Calculated properties

B2 ScRu (Pm-3m) was studied in PBE, where its ΔE_f equals -0.51 eV per atom. In experiments on it, the formation enthalpy is -89 kJ/mol (powder, direct synthesis calorimetry).
Within PET-OMat-S (machine-learned potential), a two-dimensional (2D) nanosheet of MoPI (P6_3mc, no. 186) (1 layer) (remark: doubtful: it includes the strain energy of another functional's geometry) is found to have a ΔE_f of 0.01 eV per atom.
Al10InYN12 (P-1, no. 2) was studied in BLYP (remark: doubtful: it includes the strain energy of another functional's geometry), where its ΔE_f equals -1.02 eV per atom.
Within PET-OMAD-S+D3(BJ) (machine-learned potential), Pb2Cs2BrCl5 (I4/mmm, no. 139) is found to have a ΔE_f of -1.59 eV per atom.
Li4PCl (R-3m) was studied in PBE (remark: doubtful: it includes the strain energy of another functional's geometry), where its ΔE_f equals -0.98 eV per atom.
arsenic triselenide (C2/m, no. 12) was studied in PBE+D3(BJ), where its ΔE_f equals -0.13 eV per atom. When As2Se3 (P21/c) is measured, the formation enthalpy is -85.9 kJ/mol (at 298 K, by fluorine combustion calorimetry).
Mn2SeSO8 (Amm2, no. 38) was studied in PBE, where its ΔE_f equals -1.18 eV per atom.
Within MS2, MoSeTe (P3m1, no. 156) (remark: doubtful: it includes the strain energy of another functional's geometry) is found to have a ΔE_f of -0.48 eV per atom.